Crystal  Space group  System  Method  Remark  Result  experimental value
FePt2In  P4/mmm  -  HISS  not the ground state  mean atomic volume 16.0 Å^3/atom  -
AgAu2Al  Cm  -  DFT (LDA)  doubtful: it includes the strain energy of another functional's geometry  E_f -0.24 eV per atom  -
CrGa2Te4  P-3m1  -  hybrid DFT (HSE06)  -  electronic DOS in a window of about ±0.2 eV centered on the Fermi energy 0.242 states/eV per atom; spin polarisation in the vicinity of the Fermi level 55.70 %; largest local spin magnetic moment μ_spin 3.891 Bohr magnetons  -
NaLi2VS2Se2  Cmm2  -  PET-MAD-S 1.6 (machine-learned potential)  -  mean atomic volume 30.9 Å^3/atom  -
Mo2Ru3Ag2Rh  Amm2  -  DFT-PBEsol  -  incompressibility 248 GPa  -
monoclinic As2Te3  -  under biaxial strain of +2% in the (001) plane  DFT (LDA)  -  lowest zone-center optical phonon frequency (negative if imaginary) 47.21 cm^-1  -
BaCa4Mg  P4/mmm  -  GAM  -  E_f 0.02 eV per atom  -
TiC  P-6m2  -  MACE-MPA-0 (machine-learned potential)  -  mean atomic volume 10.7 Å^3/atom  TiC (Fm-3m): volume = 10.13 Å³/atom (diffraction)
CdHg4Te5  Imm2  -  Stillinger-Weber (force field)  -  incompressibility 42 GPa  -
Al4NPAs2  P-42m  under biaxial strain of +2% in the (001) plane  DFT (r2SCAN)  -  E_strain 6.937 meV per atom; average in-plane stress (σ_xx + σ_yy)/2 (tensile > 0) 2.952 GPa  -
NbV2Zn3  C2/m  -  PET-OMAD-S (machine-learned potential)  -  lowest zone-center optical phonon frequency (negative if imaginary) 145.3 cm^-1  -
Zn5NiO6  C2/m  -  PBEsol+DMFT  -  largest persistent d-electron local moment in the paramagnet 1.887 Bohr magnetons; maximum short-time (τ = 0) d-shell moment 1.915 Bohr magnetons  -
GeZr2TiO8  Cmm2  -  hybrid DFT (HSE06)  -  mean atomic volume 11.2 Å^3/atom  -
BaMgPd2Zn2  P-3m1  +0.5% biaxial strain in the (11-20) plane  hybrid DFT (HSE06)  -  calculated E_gap 0.00 eV  -
CoGa2Se4  I-42m  +1.5% biaxial strain in the (001) plane  r²SCAN+rVV10  -  largest local spin magnetic moment μ_spin 2.378 Bohr magnetons; E_strain 2.625 meV per atom; average in-plane stress (σ_xx + σ_yy)/2 (tensile > 0) 1.177 GPa  -
In2Al3P5  R3m  in the In2Al3As5 lattice  GW (G₀W₀@r²SCAN)  -  calculated E_gap 1.98 eV  -
CaCu2Ga3  P6/mmm  -  DFT (r2SCAN)  -  E_f -0.35 eV per atom  -
BaIn2TeSe3  C2  -  DFT-PBEsol  without LO-TO splitting  highest-frequency Γ mode without LO–TO splitting 226 cm^-1  -
Cs2Pd2PtSe4  Fmmm  under biaxial strain of +0.75% in the (010) plane  DFT-PBEsol  without LO-TO splitting  highest-frequency Γ mode without LO–TO splitting 248 cm^-1  -
Ag2B  Pnnm  -  DFT-PBEsol  -  mean atomic volume 14.5 Å^3/atom  -
Ba4Mg2AgAuSn4  Imm2  -  DFT-PBEsol  doubtful: it relaxed to a cell whose proportions differ from the given one's by over 8%; without LO-TO splitting  highest-frequency Γ mode without LO–TO splitting 255 cm^-1  -
SnZnSe2  R3m  -  rVV10  -  elastic stiffness coefficient c13 13.38 GPa; elastic stiffness coefficient c33 33.96 GPa; elastic stiffness coefficient c44 7.37 GPa; Poisson's ratio from the Hill-averaged bulk and shear moduli 0.297  -
scheelite-type BaWO4  I41/a  -  PET-MAD-S 1.6 (machine-learned potential)  -  mean atomic volume 16.8 Å^3/atom  -
In3Ga3As2P4  Pmm2  -  DFT-PBEsol  -  E_f -0.26 eV per atom  -